DFT results

compound, space group, case, measured, theory, calculated min. direct gap [eV]
SrB₆, Pm3̄m, -, "band gap 1.0 eV (cubic hexaboride (CaB6 type), 20 K, ARPES)", HSE, 0.44
Sr₂ZnSn₂OS₆, P4̄2₁m, with r2SCAN cell and atomic positions, band gap 3.52 eV (tetragonal), r²SCAN0, 4.13